DFT results

Crystal & Space group & System & Functional & Remark & Computed electronic band gap [eV] & experiment \\
\hline
monoclinic In$_6$S$_7$ (indium sulfide) & P2$_1$/m, #11 & start: r²SCAN & GW (G0W0@r2SCAN) & - & 0.9 & band gap 0.75 eV (intrinsic dark conductivity) \\
KLiO & Cmce & start: r²SCAN & GW (G0W0@r2SCAN) & - & 5.2 & - \\
orthorhombic Mg$_2$ZnSe$_2$S & Cmc2$_1$, #36 & - & DD-r2SCANH with spin-orbit coupling & - & 4.3 & - \\
CdS2O6F2 & P-3 & - & r2SCAN+rVV10 & - & 5.2 & - \\
SrCaO2 & Pnma & - & HSE06 hybrid DFT & - & 4.6 & - \\
tetragonal AlNbO$_4$ (aluminum niobium oxide) & P-42$_1$m, #113 & - & HSE06 hybrid DFT & - & 3.7 & - \\
monoclinic ZnAl$_2$Se$_2$S$_2$ & C2, #5 & - & QSGW & - & 4.8 & - \\
orthorhombic SrNdCuS$_3$ (strontium neodymium copper sulfide) & Pnma, #62 & - & HSE06 hybrid DFT & 4f levels left out & 2.1 & band gap 1.94 eV (powder, diffuse reflectance) \\
rhombohedral Zr$_5$CN$_4$ & R-3m, #166 & - & HSE06 hybrid DFT & - & 0.0 & - \\
tetragonal Cd$_4$BeS$_5$ (cadmium beryllium sulfide) & I-4, #82 & - & DD-RSH-CAM with spin-orbit coupling & - & 3.1 & - \\
tetragonal Mg$_4$VO$_5$ (magnesium vanadium oxide) & I4/m, #87 & - & HSE06 hybrid DFT & - & 3.2 & - \\
triclinic Sn$_2$Ge$_2$O$_7$ & P-1, #2 & - & HSE06 hybrid DFT & - & 3.1 & - \\
monoclinic Ba$_2$Y(BO$_3$)$_2$Cl & P2$_1$/m, #11 & - & HSE06 hybrid DFT & - & 5.8 & - \\
rhombohedral MgCN$_2$ & R-3m, #166 & - & GW (G0W0@r2SCAN) & - & 6.7 & - \\
monoclinic Pb$_4$TeBr$_6$ & Cm, #8 & - & HSE06 hybrid DFT & - & 2.3 & - \\
monoclinic Cu$_2$SiS$_3$ & Cc, #9 & - & HSE06 hybrid DFT & - & 2.5 & band gap 2.56 eV (powder) \\
Na3VO4 & Pmn21 & - & r2SCAN+rVV10 & - & 4.5 & - \\
tetragonal intermetallic La$_4$Ag & I4/m, #87 & - & r2SCAN meta-GGA & - & 0.0 & - \\
orthorhombic La$_2$TiO$_5$ & - & - & HSEsol & - & 5.2 & - \\
hexagonal CsDyO$_2$ (cesium dysprosium oxide) & P6$_3$/mmc, #194 & - & HSE06 hybrid DFT & 4f levels left out & 4.2 & - \\
triclinic CoTe$_7$Se$_8$O$_{32}$ & P1, #1 & - & HSE06 hybrid DFT & - & 0.8 & - \\
rhombohedral BaSb$_2$B$_2$O$_7$ & R32, #155 & - & HSE06 hybrid DFT & - & 3.5 & - \\
triclinic NaCdGeAs$_2$ & P-1, #2 & - & r2SCAN meta-GGA & - & 0.9 & - \\
trigonal GeSi$_7$O$_{16}$ & P3$_1$21, #152 & - & HSE06 hybrid DFT & - & 7.3 & - \\
inverse perovskite Ti$_3$InC & - & - & r2SCAN meta-GGA & - & 0.0 & - \\
alpha-Sr$_3$(PO$_4$)$_2$ & R-3m, #166 & - & an optimally tuned hybrid with spin-orbit coupling & - & 9.1 & - \\
monoclinic CuSi$_2$P$_3$ & Cc, #9 & - & HSE06 hybrid DFT & - & 1.0 & - \\
Sr2Pt7In12 & P-6 & - & r2SCAN meta-GGA & - & 0.0 & - \\
hexagonal Zr$_6$PtSb$_2$ (zirconium platinum antimonide) & P-62m, #189 & - & r2SCAN meta-GGA & - & 0.0 & - \\
rhombohedral Cr$_5$Al$_2$C$_3$ (chromium aluminum carbide) & R-3m, #166 & - & r2SCAN meta-GGA & - & 0.0 & - \\
monoclinic Lu$_2$ZrO$_5$ (lutetium zirconium oxide) & C2/c, #15 & - & HSE06 hybrid DFT & - & 5.9 & - \\
LaGeS3 & P21/c & - & HSE06 with spin-orbit coupling & - & 2.9 & - \\